BrPTa4 in P4mm by PBE => calculated band gap 0.00 eV
Pt2S2Se3SnTe, 2D slab by PBE => calculated band gap 1.10 eV
cubic O3PbZr in Pm-3m, at p = 6 GPa by HSE06@PBE => calculated band gap 3.49 eV
FeNbO6Sn2 in Amm2 by PBE => calculated band gap 0.27 eV
FeIrNi2 in Pmm2, at p = 6 GPa by PW91 => calculated band gap 0.00 eV
LaO4Ta in P2/c, +0.5% uniaxial strain parallel to [001] by r2SCAN+rVV10 => calculated band gap 4.44 eV
CuS3Ta in Pnma, under biaxial strain of +0.5% in the (001) plane by HSE06 => calculated band gap 1.09 eV; vs experiment: unstrained CuS3Ta (Pnma): band gap = 1.24 eV (photoluminescence)
SnTe4Ti in P2/m, -2% uniaxial strain parallel to [010] by PBE => calculated band gap 0.00 eV